{"formula": "La2CoSiO6", "sg": "P4/mmm", "xc": "PBEsol", "density of electronic states g(E) within roughly 0.2 eV on either side of the Fermi level [states/eV per atom]": 0.240, "spin polarisation near the Fermi level [%]": -71.82, "max. atomic spin moment ms [Bohr magnetons]": 1.418}
{"formula": "orthorhombic WMo2", "sg": "Fmmm", "case": "(001) in-plane biaxial strain of +1.5%, no out-of-plane cell relaxation", "xc": "PW91", "density of electronic states g(E) within roughly 0.2 eV on either side of the Fermi level [states/eV per atom]": 0.570, "Fermi-surface average of vF [10⁵ m/s]": 7.274}
{"formula": "trigonal Sn3SiC2", "sg": "P3m1", "case": "in the unit cell of Ge3SiC2", "xc": "LDA", "density of electronic states g(E) within roughly 0.2 eV on either side of the Fermi level [states/eV per atom]": 0.317}
{"formula": "TaWS4", "case": "two-dimensional crystal, in-plane uniaxial ε = -0.75%, ⊥ shortest lattice translation", "xc": "PBE", "density of electronic states g(E) within roughly 0.2 eV on either side of the Fermi level [states/eV per atom]": 0.412}
{"formula": "monoclinic TiNbAl6", "sg": "C2/m", "xc": "WC", "density of electronic states g(E) within roughly 0.2 eV on either side of the Fermi level [states/eV per atom]": 0.338}
{"formula": "Fe2CoPd", "sg": "P-6m2", "xc": "PBEsol", "density of electronic states g(E) within roughly 0.2 eV on either side of the Fermi level [states/eV per atom]": 1.155, "Fermi-surface average of vF [10⁵ m/s]": 2.429, "spin polarisation near the Fermi level [%]": -66.61, "max. atomic spin moment ms [Bohr magnetons]": 2.607}
{"formula": "orthorhombic InBi", "sg": "Immm", "case": "uniaxially strained by +0.5% along [100]", "xc": "PBE", "density of electronic states g(E) within roughly 0.2 eV on either side of the Fermi level [states/eV per atom]": 0.438, "Fermi-surface average of vF [10⁵ m/s]": 11.52}
{"formula": "VNbS4", "sg": "Cmmm", "case": "at 8 GPa", "xc": "PBEsol", "density of electronic states g(E) within roughly 0.2 eV on either side of the Fermi level [states/eV per atom]": 0.610}
{"formula": "Cu2Sb2Te5", "sg": "P-3m1", "xc": "PBE+D3(BJ)", "remark": "doubtful", "density of electronic states g(E) within roughly 0.2 eV on either side of the Fermi level [states/eV per atom]": 0.626}
{"formula": "AlCo3", "sg": "P-6m2", "case": "on the lattice of FeCo3", "xc": "WC", "density of electronic states g(E) within roughly 0.2 eV on either side of the Fermi level [states/eV per atom]": 0.775, "Fermi-surface average of vF [10⁵ m/s]": 2.883, "spin polarisation near the Fermi level [%]": -42.42, "max. atomic spin moment ms [Bohr magnetons]": 1.660}
{"formula": "stannite Cu2MnSnS4", "case": "(110)-plane biaxial strain: +1%", "xc": "PBEsol", "density of electronic states g(E) within roughly 0.2 eV on either side of the Fermi level [states/eV per atom]": 0.146, "spin polarisation near the Fermi level [%]": 20.57, "max. atomic spin moment ms [Bohr magnetons]": 4.011, "E(ε) − E(0) [meV/atom]": 1.335, "direction-averaged in-plane stress σip (positive for tension) [GPa]": 1.197, "experiment": "Cu2MnSnS4 (I-42m): ordered moment = 4.28 μB (for Mn, at 2 K, by neutron diffraction, on a single crystal)"}
{"formula": "orthorhombic MgSn3", "sg": "Cmmm", "case": "in the unit cell of MgIn3", "xc": "PBEsol", "remark": "doubtful: the k-mesh, or the interpolation on it, may be too coarse", "density of electronic states g(E) within roughly 0.2 eV on either side of the Fermi level [states/eV per atom]": 0.526, "Fermi-surface average of vF [10⁵ m/s]": 8.740}
{"formula": "orthorhombic HfTaSi", "sg": "Ima2", "xc": "PBEsol", "density of electronic states g(E) within roughly 0.2 eV on either side of the Fermi level [states/eV per atom]": 0.537, "direction-averaged Drude plasma frequency [eV]": 3.990, "(ρλ)_avg over directions [10⁻¹⁶ Ω m²]": 13.75}
{"formula": "tetragonal Ti4IrAg3", "sg": "P4/mmm", "case": "in the unit cell of Ti4IrCu3", "xc": "SCAN", "density of electronic states g(E) within roughly 0.2 eV on either side of the Fermi level [states/eV per atom]": 1.059}
{"formula": "cubic CuZr", "sg": "Pm-3m", "case": "(111)-plane biaxial strain: -3%", "xc": "revPBE", "density of electronic states g(E) within roughly 0.2 eV on either side of the Fermi level [states/eV per atom]": 1.240, "Fermi-surface average of vF [10⁵ m/s]": 3.099, "spin polarisation near the Fermi level [%]": -10.34, "max. atomic spin moment ms [Bohr magnetons]": 0.283}
{"formula": "FePd2Pt", "sg": "Pmmm", "xc": "PBEsol", "density of electronic states g(E) within roughly 0.2 eV on either side of the Fermi level [states/eV per atom]": 0.974, "Fermi-surface average of vF [10⁵ m/s]": 3.184, "spin polarisation near the Fermi level [%]": -31.22, "max. atomic spin moment ms [Bohr magnetons]": 3.107}
{"formula": "orthorhombic NbWMo2", "sg": "Cmm2", "case": "[100] axis strained by +3%, remaining dimensions unchanged", "xc": "r²SCAN", "density of electronic states g(E) within roughly 0.2 eV on either side of the Fermi level [states/eV per atom]": 0.467, "Fermi-surface average of vF [10⁵ m/s]": 6.930}
{"formula": "rhombohedral SnC4", "sg": "R3m", "xc": "PBE", "density of electronic states g(E) within roughly 0.2 eV on either side of the Fermi level [states/eV per atom]": 0.298}
{"formula": "tetragonal LiMgO2", "sg": "P4/mmm", "case": "pressurized to 10 GPa", "xc": "r2SCAN+D3(BJ)", "density of electronic states g(E) within roughly 0.2 eV on either side of the Fermi level [states/eV per atom]": 0.505, "Fermi-surface average of vF [10⁵ m/s]": 3.581}
{"formula": "tetragonal CoAl4", "sg": "I4/mmm", "xc": "MS2", "density of electronic states g(E) within roughly 0.2 eV on either side of the Fermi level [states/eV per atom]": 0.389}
{"formula": "hexagonal TiS", "sg": "P6_3/mmc", "case": "(0001)-plane biaxial strain: +2.25%", "xc": "r²SCAN", "density of electronic states g(E) within roughly 0.2 eV on either side of the Fermi level [states/eV per atom]": 0.778, "Fermi-surface average of vF [10⁵ m/s]": 2.802, "E(ε) − E(0) [meV/atom]": 10.26, "direction-averaged in-plane stress σip (positive for tension) [GPa]": 4.375}
{"formula": "D022 VAl3", "sg": "I4/mmm", "case": "+2.4% biaxial strain in the (001) plane", "xc": "r²SCAN", "density of electronic states g(E) within roughly 0.2 eV on either side of the Fermi level [states/eV per atom]": 0.225, "Fermi-surface average of vF [10⁵ m/s]": 1.959, "E(ε) − E(0) [meV/atom]": 15.79, "direction-averaged in-plane stress σip (positive for tension) [GPa]": 7.011}
{"formula": "orthorhombic PtNiCu2Al4", "sg": "Pmmm", "case": "(001)-plane biaxial strain: -3%", "xc": "PBE", "density of electronic states g(E) within roughly 0.2 eV on either side of the Fermi level [states/eV per atom]": 0.270, "E(ε) − E(0) [meV/atom]": 9.561, "direction-averaged in-plane stress σip (positive for tension) [GPa]": -2.579}
{"formula": "PtNiAlAs", "sg": "Pmn21", "case": "+1.5% biaxial strain in the (001) plane", "xc": "revPBE", "density of electronic states g(E) within roughly 0.2 eV on either side of the Fermi level [states/eV per atom]": 0.329}